{"formula": "GaAlB2N4", "sg": "R3m", "case": "+2% biaxial strain in the (0001) plane, other dimensions held", "xc": "BLYP", "theoretical smallest direct gap [eV]": 3.318}
{"formula": "half-Heusler NbIrGe", "sg": "F-43m", "case": "+3% uniaxial strain along [111]", "xc": "TM", "theoretical smallest direct gap [eV]": 1.141}
{"formula": "Sr4MgTe5", "sg": "R-3m", "xc": "PBEsol", "theoretical smallest direct gap [eV]": 2.169}
{"formula": "La2S2Te", "sg": "Immm", "xc": "r2SCAN0", "theoretical smallest direct gap [eV]": 3.967}
{"formula": "magnesium metavanadate", "sg": "C2/m", "case": "-1.2% uniaxial strain along [100]", "xc": "evGW0@r2SCAN", "remark": "doubtful: a label or description may not fit the structure that was computed", "theoretical smallest direct gap [eV]": 5.559}
{"formula": "weberite-type La3TaO7", "case": "-3% uniaxial strain along [010], other dimensions held", "observed": "unstrained La3TaO7 (orthorhombic weberite, Cmcm): band gap = 4.6 eV", "xc": "r2SCAN0+SOC", "theoretical smallest direct gap [eV]": 5.959}
{"formula": "tetragonal silver indium sulfide", "case": "+1.5% shear strain between [100] and [001]", "observed": "unstrained AgInS2 (chalcopyrite, I-42d): band gap = 1.9 eV (298 K, low-temperature form)", "xc": "PBEsol", "theoretical smallest direct gap [eV]": 0.255}
{"formula": "beta-bismuth arsenate", "xc": "GW (G0W0 from PBE)", "theoretical smallest direct gap [eV]": 4.381}
{"formula": "Ca2AsPS6", "sg": "R3", "xc": "DD-PBE0", "theoretical smallest direct gap [eV]": 3.610}
{"formula": "B1 zinc oxide", "observed": "ZnO (P63mc): band gap = 3.44 eV (0 K)", "xc": "HSE06", "theoretical smallest direct gap [eV]": 3.733}
{"formula": "zincblende cadmium selenide", "sg": "F-43m", "case": "-1.5% uniaxial strain along [110]", "observed": "unstrained CdSe (sphalerite, F-43m): band gap = 1.7 eV (300 K, direct)", "xc": "PBE0", "theoretical smallest direct gap [eV]": 2.096, "energy relative to the unstrained cell [meV/atom]": 0.956, "uniaxial stress, positive in tension [GPa]": -0.719}
{"formula": "YGaCO", "sg": "R-3m", "case": "-3% uniaxial strain along [1-100]", "xc": "HSE06", "theoretical smallest direct gap [eV]": 2.424}
{"formula": "Zn4O3S", "sg": "I-42m", "case": "at 8 GPa", "xc": "HSE06", "theoretical smallest direct gap [eV]": 2.486}
{"formula": "Ag2InGaTe4", "sg": "I-4", "case": "at 2 GPa", "observed": "AgGa0.5In0.5Te2 (alloy, I-42d): band gap = 1.14 eV (film, optical absorption)", "xc": "HSE06", "theoretical smallest direct gap [eV]": 1.224}
{"formula": "gallium nitride", "sg": "R3m", "observed": "GaN (wurtzite, P63mc): band gap = 3.4 eV (optical)", "xc": "mTASK", "theoretical smallest direct gap [eV]": 2.701}
{"formula": "cesium magnesium iodide", "sg": "P63/mmc", "observed": "band gap = 4.8 eV (CsNiCl3 type, approximate value)", "xc": "B3LYP", "theoretical smallest direct gap [eV]": 4.833}